formula	space group	system	experiment	theory	remark	result
hexagonal GdNi5Ge	P63/mmc, #194	-	-	PBE+U	-	volume per atom 13.6 Å³/atom
WMoGe2Si2	Cm	+2% biaxial strain in the (001) plane	-	DFT-PBE	-	electronic DOS in a window of about ±0.4 eV centered on the Fermi energy 0.209 states/eV per atom
marcasite-type RuAs2	-	+0.5% axial strain in the [010] direction	unstrained RuAs2 (Pnnm): volume 16.61 Å³/atom (diffraction)	WC	-	volume per atom 17.0 Å³/atom
tetragonal FeCoB2	I-4m2, #119	-	-	DFT-PBEsol	-	formation enthalpy -0.45 eV/atom
monoclinic SnGeSiSe6	P2, #3	-	-	SevenNet-0 (machine-learned potential)	-	volume per atom 37.6 Å³/atom
monoclinic Ta5TiC3Si3	Cm, #8	under biaxial strain of -0.75% in the (001) plane	-	DFT-PBEsol	-	volume per atom 13.5 Å³/atom
cubic perovskite BaZrO3	-	under biaxial strain of -1% in the (111) plane	unstrained BaZrO3 (Pm-3m): volume 14.73 Å³/atom (diffraction)	DFT-PBEsol	-	volume per atom 14.4 Å³/atom
AuSn	R-3m	-	AuSn (NiAs type, P63/mmc): density 11.6 g/cm³	DFT-PBEsol	-	mass per unit volume 11.77 g/cc; average nearest-neighbor distance ⟨dNN⟩ 2.833 Å; unit-cell edge length a 3.754 Å; c-axis length 10.95 Å; shortest Au nearest-neighbor distance 2.833 Å
trigonal GaAlN2	P3m1, #156	+1.5% axial strain in the [0001] direction	-	DFT-PBEsol	-	calculated band-gap energy 2.45 eV
monoclinic Sn4S2SeTe	Pm, #6	under biaxial strain of +1% in the (100) plane	-	rev-vdW-DF2	-	maximum distance from S to its first-shell neighbors 2.725 Å; out-of-plane strain ε⊥ for the (100) orientation -1.181 %
tetragonal GeZrO4	P-4m2, #115	P = 4 GPa	GeZrO4 (I41/a) at ambient pressure: volume 10.41 Å³/atom (diffraction)	DFT-PBEsol	-	volume per atom 10.3 Å³/atom
tetragonal Ga2AlPAs2	I-4m2, #119	under biaxial strain of -3.6% in the (100) plane	-	PBEsol+D3(BJ)	-	volume per atom 20.7 Å³/atom
orthorhombic Ge2N2O	Cmc21, #36	cell parameters taken from Ti2N2O	-	PBE+rVV10L	-	calculated Eg (direct) 1.030 eV
orthorhombic Cu3Cd	Pmmm, #47	-	-	DFT-PBEsol	-	electronic DOS in a window of about ±0.2 eV centered on the Fermi energy 0.299 states/eV per atom; mean magnitude of the group velocity on the Fermi surface 10.60 10⁵ m/s
monoclinic Zr2Se3Te	Cm, #8	under biaxial strain of +0.5% in the (100) plane	-	r²SCAN+D3(BJ)	-	maximum distance from Zr to its first-shell neighbors 2.910 Å; out-of-plane strain ε⊥ for the (100) orientation -0.221 %
trigonal Ba2SrTi3O9	P3m1, #156	under biaxial strain of +0.75% in the (001) plane	-	rigid-ion Morse (force field)	doubtful	volume per atom 12.7 Å³/atom
SnCdO2	P4mm	-	-	PBE+D3(BJ)	-	average electron effective mass 0.37 m_0
cubic GaSb	-	-	band gap 0.67 eV (zincblende, 300 K)	PBEsol+D3(BJ)	-	calculated band-gap energy 0.21 eV
WSSe	-	sheet	-	DFT-PBEsol	-	average nearest-neighbor distance ⟨dNN⟩ 2.443 Å; z_max − z_min of the atomic positions 3.243 Å; unit-cell edge length a 3.207 Å; mean bond length between the W site and its 6 nearest neighbours 2.462 Å
orthorhombic Ti2ZnSn	Pmmm, #47	P = 1.5 GPa	-	PET-OMat-S (machine-learned potential)	without LO-TO splitting	highest phonon wavenumber at q = 0 (without LO–TO splitting) 252 cm^-1
monoclinic Cd3HgZn2S6	Cm, #8	+1.2% axial strain in the [100] direction	-	DFT-PBE	-	calculated band-gap energy 0.85 eV
tetragonal Rb2KScF6	-	-	-	DFT-PBEsol	-	calculated Eg (direct) 6.737 eV
Hf2N2S	P63/mmc	-	-	HSE06@PBE	-	calculated Eg (direct) 2.963 eV
orthorhombic GeC	Pnnm, #58	-	-	HSE06@PBE	-	calculated band-gap energy 0.79 eV
hexagonal Ti2InC	P63/mmc, #194	-	-	WC	-	electronic DOS in a window of about ±0.2 eV centered on the Fermi energy 0.305 states/eV per atom
rhombohedral In3ScO6	R3, #146	cell parameters taken from In3GaO6	-	DFT-HSE06	-	calculated band-gap energy 3.74 eV
Ge2P2Te	-	sheet	-	DFT-r2SCAN	doubtful	electronic DOS in a window of about ±0.2 eV centered on the Fermi energy 0.352 states/eV per atom
In2Al2PAs3	Pmm2	on the lattice of In2Al2PSb3	-	DFT-PBEsol	-	average nearest-neighbor distance ⟨dNN⟩ 2.614 Å; mean bond length between the As site and its 4 nearest neighbours 2.691 Å
hexagonal Ag4InGe	P-6m2, #187	-	-	PET-OMat-S (machine-learned potential)	-	formation enthalpy 0.07 eV/atom
trigonal Te	P3121	+2% biaxial strain in the (0001) plane	unstrained Te (P3221): volume 33.77 Å³/atom (diffraction)	DFT-PBE	-	volume per atom 36.0 Å³/atom
TiVFe2	P4/mmm	+3.6% uniaxial strain along [001]	-	DFT-PBEsol	-	volume per atom 12.0 Å³/atom
hexagonal Sn3Si	P63mc, #186	-	-	DFT-PBE	-	formation enthalpy 0.12 eV/atom